1. wurtzite CdSe, under uniaxial strain of -2.25% in the [11-20] direction, other dimensions fixed: PBEsol strain-induced change in total energy 3.565 meV/atom, uniaxial stress (tension positive) -1.682 GPa
2. La3AuAl3Si2 in P-62m: r2SCAN calculated density 6.097 g/cc, ⟨d<sub>NN</sub>⟩ 2.892 Å, a 7.292 Å, unit-cell edge length c 4.441 Å, average distance from the Au site to its 9 nearest neighbors 2.869 Å
3. YbNi4Au in F-43m: LDA (remark: doubtful) formation energy per atom -0.34 eV/atom
4. TiVB4 in P6/mmm, 2 + 2 superlattice: PBEsol electrical resistivity at 300 K 10.7 uOhm cm
5. TaTiW<sub>2</sub> in Imm2: PBEsol (remark: without LO-TO splitting) highest phonon wavenumber at q = 0 (without LO–TO splitting) 265 cm^-1
6. RbBrF<sub>2</sub> in P6<sub>3</sub>/mmc: LDA formation energy per atom -2.00 eV/atom
7. CuZnBi in F-43m: TASK DOS within ~0.2 eV of E<sub>F</sub> 0.267 states/eV per atom, average Fermi velocity 11.22 10⁵ m/s
8. RbAuS in Cmcm: r2SCAN calculated density 5.753 g/cc, ⟨d<sub>NN</sub>⟩ 2.671 Å, a 6.646 Å, b lattice parameter 8.150 Å, unit-cell edge length c 6.704 Å, average distance from the Rb site to its 13 nearest neighbors 3.677 Å [lab value: a = 6.639, b = 8.119, c = 6.596 Å (diffraction, on the paper's own axes)]
9. MgPt<sub>2</sub>In in P4/mmm: LDA (remark: doubtful) average Fermi velocity 9.616 10⁵ m/s
10. NbGeP in P4/nmm: RPA@r2SCAN formation energy per atom -0.57 eV/atom
11. Sr<sub>2</sub>CaInN<sub>3</sub> in P4/mmm: PBEsol theoretical band gap E<sub>g</sub> 0.00 eV
12. In<sub>2</sub>SnS in I-42d, +0.75% axial strain in the [110] direction: mBEEF strain-induced change in total energy 0.246 meV/atom, uniaxial stress (tension positive) 0.390 GPa
13. MgCdZn2S4 in P-42m: HSE06 lowest zone-centre optic mode frequency (negative when imaginary) 73.11 cm^-1
14. Cs<sub>2</sub>Li<sub>4</sub>BiSb in Pmm2: r2SCAN+D4 lowest zone-centre optic mode frequency (negative when imaginary) 32.21 cm^-1
15. SiC in P-6m2, -1% axial strain in the [11-20] direction: r2SCAN+rVV10 mean transverse strain ε<sub>trans</sub> 0.178 %
16. Ti<sub>3</sub>Mn in Immm, under 4.5 GPa pressure: BEEF-vdW DOS within ~0.2 eV of E<sub>F</sub> 0.967 states/eV per atom, average Fermi velocity 2.689 10⁵ m/s
17. beta-Sn in I4<sub>1</sub>/amd, -0.5% axial strain in the [001] direction: GFN1-xTB (tight binding) lowest zone-centre optic mode frequency (negative when imaginary) -58.06 cm^-1
18. MoPt<sub>2</sub>Ni in P4/mmm: PBEsol (remark: doubtful: differences from other cells or methods may come from unequal k-meshes, smearings or other settings; without LO-TO splitting) highest phonon wavenumber at q = 0 (without LO–TO splitting) 250 cm^-1
19. CaLaNiCu in Amm2: r2SCAN+rVV10 theoretical band gap E<sub>g</sub> 0.00 eV
20. LiTlGeF6 in P312: PET-OMat-S (machine-learned potential) Hill shear modulus 10.83 GPa, Hill Young's modulus E<sub>H</sub> 28.79 GPa, elastic stiffness c11 46.21 GPa, elastic stiffness c12 21.56 GPa, elastic stiffness c13 18.30 GPa, elastic stiffness c33 44.77 GPa
21. ZnHfO<sub>3</sub> in R-3: HSE06 (remark: doubtful) directionally averaged hole effective mass (harmonic mean) 1.507 m₀
22. tantalum tungsten molybdenum phosphide Ta2WMoP4 in #38: r2SCAN mean atomic volume 15.1 Å³/atom
23. MgZn<sub>3</sub>Zr<sub>4</sub>Rh<sub>4</sub> in I4mm, -1.6% axial strain in the [001] direction: PET-OMat-S (machine-learned potential) lowest zone-centre optic mode frequency (negative when imaginary) 64.52 cm^-1
24. ScAg<sub>2</sub>Si<sub>2</sub> in I4/mmm: PET-OMat-S (machine-learned potential) formation energy per atom -0.25 eV/atom
25. InGaZnO<sub>4</sub> in R3m, +1% axial strain in the [0001] direction: HSE06 theoretical direct band gap 2.967 eV [lab value: unstrained InGaZnO4 (R-3m): band gap 3.5 eV (single crystal)]
26. Cu3Sc2AlO6 in C2/m: HSE06 theoretical band gap E<sub>g</sub> 3.56 eV
27. Ti<sub>2</sub>PtNiGe<sub>2</sub> in R3m, +2% axial strain in the [0001] direction: PBEsol mean atomic volume 16.1 Å³/atom
28. rhombohedral aluminium trichloride (AlCl3) in R-3, 3 GPa: r2SCANh theoretical band gap E<sub>g</sub> 6.70 eV
29. Rb<sub>2</sub>GeF<sub>2</sub>Cl<sub>4</sub> in C2/m: PBEsol electron effective mass m* 0.75 m₀
30. Rb<sub>3</sub>VO<sub>4</sub> in I-42m: PBEsol lowest zone-centre optic mode frequency (negative when imaginary) 32.21 cm^-1, ⟨ε<sub>∞</sub>⟩ 2.723, mean long-wavelength refractive index 1.650, Δn (n<sub>e</sub> − n<sub>o</sub>) 0.001
31. monoclinic ClN3Pb in #11, ε = +2.4% along [001], all other strain components zero: PBEsol static relative permittivity 44.6
32. RbLiCdF<sub>6</sub> in P312: PET-MAD-S 1.6 (machine-learned potential) mean atomic volume 17.1 Å³/atom